PBEsol run on KBiSe2 [R3m] (remark: without LO-TO splitting) finished: highest optical phonon frequency at Γ = 160 cm⁻¹
PET-MAD-S 1.6 (machine-learned potential) run on LaAu2GaSi [P4/nmm] (remark: without LO-TO splitting) finished: highest optical phonon frequency at Γ = 387 cm⁻¹
PET-MAD-S 1.6 (machine-learned potential) run on LaAuS2 [Pmma] (remark: without LO-TO splitting) finished: highest optical phonon frequency at Γ = 336 cm⁻¹
PBEsol run on BaSn2O3 [Imma] (remark: without LO-TO splitting) finished: highest optical phonon frequency at Γ = 577 cm⁻¹
SevenNet-l3i5 (machine-learned potential) run on AlAsO4 [P21] (remark: without LO-TO splitting) finished: highest optical phonon frequency at Γ = 1046 cm⁻¹
PET-OMAD-S (machine-learned potential) run on CaSnN2 [R-3m] (remark: without LO-TO splitting) finished: highest optical phonon frequency at Γ = 553 cm⁻¹
MACE-MPA-0 (machine-learned potential) run on CrPd3Au [C2/c] (remark: not the ground state; without LO-TO splitting) finished: highest optical phonon frequency at Γ = 190 cm⁻¹
optB86b-vdW run on GeGaSbSe [P3m1] (remark: doubtful: it relaxed to a cell whose proportions differ from the given one's by over 8%; without LO-TO splitting) finished: highest optical phonon frequency at Γ = 277 cm⁻¹
PBEsol run on YNi4Sn6 [I-42m] (remark: without LO-TO splitting) finished: highest optical phonon frequency at Γ = 240 cm⁻¹
rVV10 run on InGeTe3 [R-3] (remark: without LO-TO splitting) finished: highest optical phonon frequency at Γ = 256 cm⁻¹
SevenNet-0 (machine-learned potential) run on Ca2AlGeAs [P21/m] (remark: without LO-TO splitting) finished: highest optical phonon frequency at Γ = 284 cm⁻¹
PET-OMAD-S (machine-learned potential) run on LaScIn [P4/nmm] (remark: without LO-TO splitting) finished: highest optical phonon frequency at Γ = 198 cm⁻¹
PET-MAD-S 1.6 (machine-learned potential) run on PtPd4Bi [C2/m] (remark: without LO-TO splitting) finished: highest optical phonon frequency at Γ = 175 cm⁻¹
SevenNet-l3i5 (machine-learned potential) run on Fe3Co2Ni3 [P4mm] (remark: without LO-TO splitting) finished: highest optical phonon frequency at Γ = 347 cm⁻¹
PBEsol run on RbPtO6I [P312] (remark: without LO-TO splitting) finished: highest optical phonon frequency at Γ = 645 cm⁻¹
EAM (force field) run on CoCuAl5 [R3m] (remark: doubtful: it relaxed to a cell whose proportions differ from the given one's by over 8%; without LO-TO splitting) finished: highest optical phonon frequency at Γ = 302 cm⁻¹
MACE-MPA-0 (machine-learned potential) run on Hf3Cu2Al7 [R-3m] (remark: without LO-TO splitting) finished: highest optical phonon frequency at Γ = 459 cm⁻¹
PBEsol run on CaZn2GaSi [I-4m2] (remark: without LO-TO splitting) finished: highest optical phonon frequency at Γ = 242 cm⁻¹
PBEsol run on ScZrSi [P4/nmm] (remark: without LO-TO splitting) finished: highest optical phonon frequency at Γ = 314 cm⁻¹
r2SCAN run on Co3Ag [P-6m2] (remark: without LO-TO splitting) finished: highest optical phonon frequency at Γ = 292 cm⁻¹
SevenNet-l3i5 (machine-learned potential) run on Ti4Mo3 [R-3m] (remark: without LO-TO splitting) finished: highest optical phonon frequency at Γ = 280 cm⁻¹
MACE-MPA-0+D3(BJ) (machine-learned potential) run on MgTiIrGa [F-43m] (remark: without LO-TO splitting) finished: highest optical phonon frequency at Γ = 367 cm⁻¹
PBEsol run on SrCa2Zn2Ga2 [R-3m] (remark: without LO-TO splitting) finished: highest optical phonon frequency at Γ = 193 cm⁻¹
PET-OMAD-S (machine-learned potential) run on trigonal K2SiH6 (remark: without LO-TO splitting) finished: highest optical phonon frequency at Γ = 1746 cm⁻¹; vs experiment: K2SiH6 (Fm-3m): highest zone-centre phonon = 1739 cm⁻¹ (powder, Raman)